{"formula": "C40 TaGe2", "case": "[0001], [1-100] shear strain component = +0.75%", "xc": "PBEsol+SOC", "electronic density of states near the Fermi level (within about 0.2 eV) [states/eV per atom]": 0.370}
{"formula": "Cu3SbS4", "sg": "No. 215", "xc": "v2-sregTM", "electronic density of states near the Fermi level (within about 0.2 eV) [states/eV per atom]": 0.247}
{"formula": "Ba3SrCa4Sb4", "sg": "No. 38", "xc": "DFT-PBEsol", "mean atomic volume [A^3/atom]": 35}
{"formula": "PtCu2", "sg": "No. 225", "xc": "TM", "electronic density of states near the Fermi level (within about 0.2 eV) [states/eV per atom]": 0.397, "average vF [10⁵ m/s]": 3.451}
{"formula": "Nb3IrNi2", "sg": "No. 123", "xc": "DFT (LDA)", "electronic density of states near the Fermi level (within about 0.2 eV) [states/eV per atom]": 0.892}
{"formula": "RbScS2", "sg": "No. 194", "xc": "rev-vdW-DF2", "mean atomic volume [A^3/atom]": 24, "measured": "RbScS2 (R-3m): volume = 23.98 Å³/atom (293 K, diffraction)"}
{"formula": "LaYCu2Ge2", "sg": "No. 164", "xc": "hybrid DFT (HSE06)", "mean atomic volume [A^3/atom]": 21}
{"formula": "Rh4Sn3Pb5", "sg": "P-43m", "case": "+2.4% uniaxial strain along [110]", "xc": "SevenNet-l3i5 (machine-learned potential)", "mean atomic volume [A^3/atom]": 24}
{"formula": "ThOsH6", "sg": "No. 166", "case": "(10-10) in-plane biaxial strain of +1%", "xc": "DFT-PBEsol", "static relative permittivity": 45}
{"formula": "SnSi4C", "sg": "No. 44", "case": "under 4 GPa pressure", "xc": "r2SCAN+SOC", "mean atomic volume [A^3/atom]": 18}
{"formula": "In4GaP3Bi2", "sg": "No. 44", "xc": "PET-OMat-S (machine-learned potential)", "ΔHf [eV atom⁻¹]": -0.1}
{"formula": "Au6BSn2", "sg": "No. 225", "case": "in the unit cell of Ni6BSn2", "xc": "DFT (LDA)", "remark": "doubtful", "electronic density of states near the Fermi level (within about 0.2 eV) [states/eV per atom]": 0.314}
{"formula": "Y3LuCo4", "sg": "No. 8", "case": "under 2.5 GPa pressure", "xc": "DFT-PBEsol", "electronic density of states near the Fermi level (within about 0.2 eV) [states/eV per atom]": 0.885}
{"formula": "Zr3N4", "sg": "No. 166", "xc": "GW (G0W0@HSE06)", "calculated minimum vertical band gap [eV]": 1.858, "measured": "Zr3N4 (cubic Th3P4 type, I-43d): band gap = 1.6 eV (direct; spectroscopy combined with theory, soft X-ray spectroscopy)"}
{"formula": "Ca4H6BrCl", "sg": "No. 12", "xc": "SevenNet-0 (machine-learned potential)", "mean atomic volume [A^3/atom]": 15}
{"formula": "CdCu2ZnO4", "sg": "No. 111", "xc": "hybrid DFT (HSE06)", "remark": "doubtful", "calculated Eg [eV]": 2.0}